Computed values

We ran G₀W₀@r2SCAN (with r2SCAN's spin-orbit coupling added) on LuSF (P4/nmm) and found that its theoretical spin-orbit-corrected G0W0 minimum direct gap is 2.88 eV and its theoretical difference between the direct and fundamental band gaps (G0W0+SOC) is 0.00 eV.
When Ca4Mg4Fe3H22 (P-43m) is calculated with r2SCAN, the mass per unit volume is 2.54 g/cm3, the signed distance to the hull of all other phases (positive above) is -8 meV per atom and the cohesive energy (E_coh) is 2.91 eV atom⁻¹.
We ran HSE06 on KFeS2 (C2/c) and found that its theoretical lowest direct bandgap is 2.59 eV.
We ran PBE on Ti4Os7Si6 (Im-3m) and found that its atomic volume is 14.5 Å^3/atom.
When Li3V2O5 (P-1) is calculated with r2SCAN, the ΔHf is -2.53 eV atom⁻¹.
We ran r2SCAN on Mg6Ni8Zn8Ge7 (Fm-3m) and found that its ΔHf is -0.16 eV atom⁻¹.
When Li7ZnSi (P3m1) is calculated with PBE, the atomic volume is 15.7 Å^3/atom.
We ran r2SCAN+D4 on ZnC2O4Cl2 (P-1) and found that its ΔHf is -1.32 eV atom⁻¹.
Experimentally, FeCl3 (molysite, R-3) has a formation enthalpy of -399.5 kJ/mol (298.15 K). When FeCl3 (R-3c) is calculated with r2SCAN+U, the ΔHf is -0.96 eV atom⁻¹.
When RbVBr3 (P63/mmc) is calculated with r2SCAN, the mass per unit volume is 4.10 g/cm3, the signed distance to the hull of all other phases (positive above) is -40 meV per atom and the cohesive energy (E_coh) is 3.50 eV atom⁻¹.
When ScTa3Os2Pt2 (P4/mmm) is calculated with PBE, the mass per unit volume is 16.79 g/cm3, the signed distance to the hull of all other phases (positive above) is 86 meV per atom, the cohesive energy (E_coh) is 7.58 eV atom⁻¹ and the N(EF) is 0.93 per eV per atom.
When EuSO4 (I41/a) is calculated with r2SCAN+rVV10, under hydrostatic pressure, the bulk modulus from hydrostatic compression is 92 GPa.
We ran r2SCAN on Ag3NbO4 (P2/c) and found that its ΔHf is -1.31 eV atom⁻¹.
Experiment gives K3Cu8Se6 (C2/m) a volume of 20.60 Å³/atom (293 K, diffraction). We ran PBE on K3Cu8Se6 (C2/m) and found that its atomic volume is 20.9 Å^3/atom.
We ran r2SCAN+U on NiTi(BO3)2 (R-3) and found that its net magnetic moment μ is 0.00 Bohr magnetons per atom.
When ScNi4In (F-43m) is calculated with r2SCAN, the ΔHf is -0.40 eV atom⁻¹.
When Ba3CeSe7 (Imm2) is calculated with HSE06, the theoretical energy band gap is 1.76 eV.
We ran r2SCAN+U on Ba4Fe3ZrO12 (Im-3) and found that its ΔHf is -2.54 eV atom⁻¹.
We ran HSE06 on Ca2ThI6 (P3m1) and found that its theoretical energy band gap is 0.78 eV.
When Li2LuScTe4 (P-3m1) is calculated with r2SCAN+rVV10, the ΔHf is -1.42 eV atom⁻¹.
In the lab, TiO2 (P21/c) shows a volume of 8.68 Å³/atom (diffraction). We ran r2SCANh on baddeleyite TiO2 and found that its atomic volume is 9.6 Å^3/atom.
When RbAgI3 (P21/c) is calculated with r2SCAN, the mass per unit volume is 4.73 g/cm3, the signed distance to the hull of all other phases (positive above) is 32 meV per atom, the cohesive energy (E_coh) is 2.28 eV atom⁻¹ and the N(EF) is 0.07 per eV per atom.
We ran PBE on Tl5Te3 (I4/mcm) and found that its net magnetic moment μ is 0.00 Bohr magnetons per atom.
When Rb2Sc2SnSe5 (P21/m) (gap: HSE06, wavelength: 589, thickness: 500) is calculated with r2SCAN+rVV10 with independent particles and HSE06's gap, the independent-particle electronic dielectric constant is 6.69.